Computed values

## SnPb₅Se₃Te₃ (P3m1)
HSE06 results
calculated energy gap: 0.77 eV

## TaCu3 (P-6m2)
PBEsol results
Debye temperature from elastic constants: 264.4 K

## NiAs-type NbS, -1% uniaxial strain parallel to [11̄00]
r2SCAN results
lowest optical phonon frequency at Γ (imaginary shown as negative): 143.1 cm⁻¹

## Nb₂ZrHfGe₂ (I4mm)
MACE-MPA-0 (machine-learned potential) results
lowest optical phonon frequency at Γ (imaginary shown as negative): 84.65 cm⁻¹

## HfSn2SiO8 (I-4m2)
LDA results
volume per atom: 11.7 Å³ per atom

## epsilon-TiO, (101̄0) in-plane biaxial strain of -1.6%
PBEsol results
density of states within about 0.2 eV of the Fermi energy: 0.142 states/eV per atom
E_strained − E_unstrained: 7.802 meV atom⁻¹
mean in-plane stress σ∥ (positive = tensile): -7.895 GPa

## In₂ZnLa₃ (P4/mmm), (001) in-plane biaxial strain of +2.25%
PET-MAD-S 1.6 (machine-learned potential) results
volume per atom: 29.1 Å³ per atom

## Al₂Mn₂Ge (P3̄m1)
r2SCAN+SOC results
magnetic moment: 1.03 μ_B/atom

## orthorhombic YLaO₃ (Pnma), external pressure of 6 GPa
r2SCAN results
lowest optical phonon frequency at Γ (imaginary shown as negative): 74.83 cm⁻¹
mean clamped-ion dielectric constant: 4.279
mean long-wavelength refractive index: 2.068

## ordered Hf₀.₇₅Ti₀.₂₅P (P3m1)
r2SCAN-L results
density of states within about 0.2 eV of the Fermi energy: 0.312 states/eV per atom

## LiAgAl2Te3Se (Cm)
BEEF-vdW results
highest Γ-point phonon frequency of the simulation cell: 368.4 cm⁻¹
ΔE_mix vs. I4̄2m LiAgAl₂Se₄ and I4̄2m LiAgAl₂Te₄: 8.076 meV atom⁻¹

## In₂ScCu₃O₆ (C2/m)
LDA results
bulk modulus B: 151 GPa

## HfZnN₂ (P3m1), external pressure of 20 GPa
B1WC results
calculated energy gap: 3.38 eV

## CaCl2 (P42/mnm)
WC results
volume per atom: 27.8 Å³ per atom
observed: CaCl2 (Pnnm): volume = 28.09 Å³/atom (diffraction)

## PtNb₅ (C2/m)
r2SCAN+SOC results
ΔEf: -0.28 eV atom⁻¹

## 2H-CuYO₂, (0001) in-plane biaxial strain of -0.5%
PBEsol results
remark: without LO-TO splitting
highest phonon wavenumber at q = 0 (without LO–TO splitting): 730 cm⁻¹

## Ca₂Sr₂Rb₃CsAs₄ (Fmm2), external pressure of 1 GPa
PET-OMat-S (machine-learned potential) results
volume per atom: 36.8 Å³ per atom

## cubic BAs (F4̄3m), -3% uniaxial strain parallel to [001]
r2SCAN+D3(BJ)-ATM results
E_strained − E_unstrained: 10.21 meV atom⁻¹
axial stress under uniaxial loading (tensile positive): -7.944 GPa

## Sn₂Pd₃Mg₂ (R3m)
LDA results
ΔEf: -0.68 eV atom⁻¹

## MgCd3O4 (P-43m)
r2SCAN results
volume per atom: 15.0 Å³ per atom

## Ta2NbSi2 (P4/mbm)
PBEsol results
resistivity ρ at 300 K: 44.9 μΩ cm

## KCs4CuO2Se (P4/mmm)
MACE-MPA-0 (machine-learned potential) results
G_Hill: 8.61 GPa
Young's modulus (Voigt–Reuss–Hill average): 22.77 GPa
stiffness matrix element C11: 35.02 GPa
stiffness matrix element C12: 10.91 GPa
stiffness matrix element C13: 12.47 GPa
stiffness matrix element C33: 54.19 GPa

## Al5P3BiSb (R3m)
PET-MAD-S 1.6 (machine-learned potential) results
lowest optical phonon frequency at Γ (imaginary shown as negative): 35.84 cm⁻¹

## HgCdMg₂Se₄ (Pm)
DD-RSH-CAM results
calculated energy gap: 2.30 eV

## CuMgBa₂ (R3m), fixed Ba₂MgPd cell
PBEsol results
basal-plane resistivity scaling figure of merit (ρ0λ): 18.41 10⁻¹⁶ Ω m²
bulk resistivity × MFP, c direction: 31.54 10⁻¹⁶ Ω m²

## PdPt₂Co (P1̄)
MACE-MPA-0 (machine-learned potential) results
volume per atom: 14.7 Å³ per atom

## Pd₄Se (P4̄2₁c), biaxially strained by -3% in the (001) plane, cell otherwise fixed
PBEsol results
lowest optical phonon frequency at Γ (imaginary shown as negative): 74.62 cm⁻¹

## BaCo2Si2 (I4/mmm)
r2SCAN results
bulk modulus B: 78 GPa

## AlLa₂Si₂ (Immm)
AM05 results
density of states within about 0.2 eV of the Fermi energy: 0.751 states/eV per atom

## CdSnSe2 (P4/mmm)
PBEsol results
ΔEf: -0.45 eV atom⁻¹

## PtBa₂O₄ (Cmmm)
MACE-MPA-0 (machine-learned potential) results
remark: without LO-TO splitting
highest phonon wavenumber at q = 0 (without LO–TO splitting): 464 cm⁻¹

## Ti₄TaCN₄ (P3m1)
PBEsol results
remark: doubtful: the run may have ended in a false, metastable or unconverged electronic or spin state
magnetic moment: 0.05 μ_B/atom